Computed values

Crystal, Symmetry, System, Method, Remark, Volume [Å³/atom], measured
wurtzite AlN, P63mc, -, PET-OMat-S (machine-learned potential), -, 10.6, volume = 10.43 Å³/atom (diffraction)
ZrVSi2 (zirconium vanadium silicide), P21/m, -, WC, -, 15.3, -
KScHf2O6, Amm2, -, PET-OMAD-S+D3(BJ) (machine-learned potential), -, 13.3, -
chromous sulfide, P63/mmc, -, MACE-MPA-0 (machine-learned potential), not the ground state, 14.3, volume = 14.81 Å³/atom (diffraction)
lithium chromium titanium oxide, Imma, biaxially strained by +1.6% in the (010) plane, PBEsol, -, 10.3, -
GaAlP2, P3m1, -1.5% uniaxial strain along [11-20], MS2, -, 20.5, -
SnGeSi4, Imm2, biaxially strained by -1.5% in the (001) plane, LDA, -, 21.8, -
Co2HfSi2 (cobalt hafnium silicide), I4/mmm, -, PBE, -, 13.3, -
GaB5N3P3, Amm2, 1.5 GPa, PBE+D3(BJ), -, 12.4, -
NbPtSe4, P21/m, -, LDA, -, 20.7, -
Bi4TeSe3, R-3m, -, PBEsol, -, 28.2, -
ZrTa2, Fd-3m, -, r2SCAN, -, 20.2, -
NiMoAl10 intermetallic, P312, biaxially strained by -1% in the (0001) plane, AM05, -, 14.7, -
Ta3VO10 (tantalum vanadium oxide), Pm, biaxially strained by +2% in the (001) plane, SevenNet-0 (machine-learned potential), -, 14.1, -
Re2Al intermetallic, I4/mmm, -, PET-OMAD-S (machine-learned potential), -, 14.1, -
Mg2SnSiN4, I-4, -, PET-OMat-S+D3(BJ) (machine-learned potential), -, 12.2, -
Pb2SnCd2Te5 (lead tin cadmium telluride), R3m, -, PW91, -, 32.1, -
ordered PbS0.2Te0.8, I4/mmm, -, PET-OMAD-S (machine-learned potential), -, 32.0, -
In2AlSb3 (indium aluminum antimonide), Cm, "Cm-type order, 44% pairs of dissimilar atoms", PET-OMat-S (machine-learned potential), -, 34.3, -
rock-salt strontium monosulfide, Fm-3m, -, PBE, -, 27.7, volume = 27.26 Å³/atom (diffraction)
Ga3AlO6, Cm, -1% biaxial strain in the (010) plane, GFN1-xTB (tight binding), -, 10.9, -
dinickel boride, I4/mcm, biaxially strained by +2% in the (110) plane, LDA, -, 8.4, unstrained Ni2B (I4/mcm): volume = 8.82 Å³/atom (diffraction)
Cd6HgTe7, R3m, -, Stillinger-Weber (force field), -, 33.9, -
Pt2Ni2SiGe3, Pm, -, revTPSS, -, 14.3, -